Task: estimate the PET-OMat-S (machine-learned potential) result for rhombohedral AsMn2SbO6 in R3m (under biaxial strain of +1.5% in the (0001) plane).
Answer: atomic volume 14.0 Å^3/atom

Task: estimate the CHGNet 0.3.0 (machine-learned potential) result for orthorhombic WMoO6 in Amm2 (under biaxial strain of -1% in the (001) plane) (remark: without LO-TO splitting).
Answer: highest optical phonon frequency at Γ 917 cm^-1

Experiment gives SrTiO3 (Pm-3m) at ambient pressure a volume of 11.91 Å³/atom (diffraction).
Task: estimate the DFT (PBEsol) result for cubic SrTiO3 in Pm-3m (at a pressure of 20 GPa).
Answer: atomic volume 10.8 Å^3/atom

Q: What does optB88-vdW give for B1 ScS?
A: The K_0 is 104 GPa.

Task: estimate the DFT (PBE) result for skutterudite LaCo4Sb12.
Answer: cell parameter a 9.214 Å

Task: estimate the DFT (PBE) result for hexagonal Ba3ReH7 in P63/mmc.
Answer: m_e* 1.71 m_0

Q: What does DFT (PBE) give for orthorhombic Ti4CN3 in Pmmm (remark: doubtful: it includes the strain energy of another functional's geometry)?
A: The E_f is -1.54 eV per atom.

Q: What does rVV10 give for W (under biaxial strain of -3% in the (001) plane)?
A: The density of states within about 0.2 eV of the Fermi energy is 0.472 states/eV per atom, the mean magnitude of the group velocity on the Fermi surface is 8.026 10⁵ m/s, the strain energy is 52.39 meV/atom and the avg. in-plane stress (+ = tension) is -17.93 GPa.

Task: estimate the r2SCAN meta-GGA result for monoclinic GaAlP2 in Pm (Pm ordering, 56% unlike pairs) (remark: doubtful: it includes the strain energy of another functional's geometry).
Answer: relative energy taking the Pm atomic ordering with 44% unlike-species pairs as zero 0.556 meV/atom

Q: What does mBJ give for trigonal Mg2ZnO3 in P3m1?
A: The m_e* is 0.45 m_0.

Task: estimate the PBE+U result for orthorhombic Li2MnOF4 in Cmc21.
Answer: cell parameter a 3.674 Å, lattice constant b 9.765 Å and c-axis length 10.08 Å

Q: What does MACE-MPA-0 (machine-learned potential) give for IrCo in R-3m (+1.2% uniaxial strain along [0001])?
A: The atomic volume is 13.1 Å^3/atom.